| Crystal | Space group | Case | experiment | Theory | Remark | Result |
|---|---|---|---|---|---|---|
| hexagonal ordered Si0.5Ge0.5 | P63/mmc | - | - | LDA | - | atomic volume 17.2 Å3/atom |
| CdSn2CuO4 | P4mm | at 1 GPa | - | rev-vdW-DF2 | - | atomic volume 15.8 Å3/atom |
| cubic perovskite YAlO3 | - | - | YAlO3 (Pnma): longitudinal speed of sound = 8.127 km/s (isotropic value from measured K); YAlO3 (perovskite structure, Pnma): transverse speed of sound = 4.57 km/s (polycrystal) | PBEsol | - | c44 153.0 GPa; VRH Poisson's ratio 0.221; longitudinal sound velocity v_l (polycrystalline) 8.693 km s⁻¹; shear sound speed (polycrystalline) 5.202 km s⁻¹; Θ_D (elastic) 797.1 K |
| ZrTi2SnS8 | - | sheet, +1% biaxial strain in its plane | - | PBEsol | - | average distance from each atom to its closest neighbor 2.443 Å; geometric thickness (center to center of the outermost atoms) 3.213 Å; minimum first-shell distance around Ti 2.343 Å; d_max from Ti to its first coordination shell 2.541 Å |
| tetragonal LaYAl2O6 | I-42m | -0.8% axial strain in the [100] direction | - | PBEsol | - | cell parameter along the c axis 7.557 Å; volumetric mass density 6.047 g/cc; average distance from each atom to its closest neighbor 1.991 Å; minimum first-shell distance around Y 2.327 Å; d_max from Y to its first coordination shell 2.632 Å; mean transverse strain ε_trans 0.181 % |
| Na2S | P63/mmc | - | - | GW (G₀W₀@PBE) | - | calculated direct gap E_g,dir 3.108 eV |
| Sr2SeSO6 | Pm | - | - | SevenNet-l3i5 (machine-learned potential) | - | G_VRH 22.09 GPa; E_VRH 56.68 GPa; VRH Poisson's ratio 0.283; longitudinal sound velocity v_l (polycrystalline) 4.218 km s⁻¹; shear sound speed (polycrystalline) 2.320 km s⁻¹; Θ_D (elastic) 309.0 K |
| orthorhombic FeCoPtNi | Pmmm | - | - | PET-OMat-S (machine-learned potential) | - | atomic volume 12.4 Å3/atom |
| tetragonal Mg2CdFeO4 | P4/mmm | - | - | PBE | doubtful: it includes the strain energy of another functional's geometry | formation enthalpy -1.20 eV/atom |
| orthorhombic TiTaNbN3 | Imm2 | -0.5% axial strain in the [010] direction | - | r²SCAN | - | atomic volume 10.3 Å3/atom |
| CaHgOS | P63mc | -0.8% biaxial strain in the (0001) plane | - | r²SCAN | - | lattice strain Δd/d_0 of the (0001) planes 0.751 % |
| monoclinic SnGe4SSe4 | C2/m | (001)-plane biaxial strain: +1.5%, cell clamped out of plane | - | rev-vdW-DF2 | - | calculated VBM–CBM gap 0.00 eV |
| trigonal Al2ScN3 | P3m1 | - | - | r²SCAN | - | m_h* (harmonic average over directions) 1.846 m_e |
| In3AsSb2 | P3m1 | - | - | PET-MAD-S 1.6 (machine-learned potential) | - | formation enthalpy -0.26 eV/atom |
| orthorhombic Ti2Hf3Nb2C7 | Imm2 | - | - | MACE-MPA-0 (machine-learned potential) | - | K_0 273 GPa |
| monoclinic AgAsO2 | C2 | +0.5% axial strain in the [001] direction | - | PBEsol | - | lowest ω_opt(Γ) (< 0 if imaginary) 50.67 1/cm; average electronic part of the relative permittivity 4.631; directionally averaged long-wavelength refractive index 2.152 |